First-principles data

compound  case  measured  functional  cell volume per atom [Å3/atom]
bcc vanadium  +1% uniaxial strain along [001]  unstrained V (Im-3m): volume 13.73 Å³/atom (diffraction)  MEAM (force field)  14.0